Benchmark for AgTaP2O6(P2O7) (P212121)

### Volume
| source | value | notes |
|---|---|---|
| r²SCAN | 13.54 Å³/atom | calculated |
| expt. | 13.36 Å³/atom | diffraction |